{"compound": "rhombohedral TaWCo3Cu", "space_group": "R3m, No. 160", "method": "HSEsol", "theoretical band gap E_g [eV]": 0.00}
{"compound": "chalcopyrite cadmium tin arsenide", "space_group": "I-42d, No. 122", "system": "+1% axial strain in the [100] direction", "method": "optPBE-vdW", "theoretical band gap E_g [eV]": 0.00, "expt.": "unstrained CdSnAs2 (chalcopyrite, I-42d): band gap = 0.26 eV"}
{"compound": "cubic Ca2ScBiO6", "space_group": "Fm-3m, No. 225", "method": "PBEsol", "theoretical band gap E_g [eV]": 2.28}
{"compound": "rhombohedral Hf3ZrS8", "space_group": "R-3m, No. 166", "method": "r²SCAN50", "theoretical band gap E_g [eV]": 4.20}
{"compound": "monoclinic C22H14N2", "space_group": "P2_1/c, No. 14", "system": "under an applied pressure of 3 GPa", "method": "HSE06+D3(BJ)", "theoretical band gap E_g [eV]": 2.66}
{"compound": "tetragonal BaNiIrSi2", "space_group": "I-4m2, No. 119", "system": "fixed BaPtIrSi2 cell", "method": "HSE06", "theoretical band gap E_g [eV]": 0.00}
{"compound": "tetragonal USbTe", "space_group": "P4/nmm, No. 129", "method": "HSE06", "theoretical band gap E_g [eV]": 0.00, "expt.": "band gap = 0 eV (a metal, no gap)"}
{"compound": "trigonal Li3CeSb2", "space_group": "P-3m1, No. 164", "system": "strained +3.6% in shear between [11-20] and [1-100]", "method": "PBEsol", "theoretical band gap E_g [eV]": 0.00}
{"compound": "Ga3Al4P6As", "space_group": "R3m", "system": "+2.4% biaxial strain in the (0001) plane", "method": "evGW0@PBEsol", "theoretical band gap E_g [eV]": 1.84}
{"compound": "β-digallium triselenide", "method": "HSE06", "theoretical band gap E_g [eV]": 2.12, "expt.": "band gap = 1.96 eV (β, 300 K, indirect, electroabsorption)"}
{"compound": "orthorhombic Ta2Co2AlAs", "space_group": "Pmn2_1, No. 31", "method": "PBEsol", "theoretical band gap E_g [eV]": 0.84}
{"compound": "Ni2In-type dicobalt germanide", "method": "LDA", "theoretical band gap E_g [eV]": 0.00, "expt.": "band gap = 0 eV (hexagonal, metallic, no gap)"}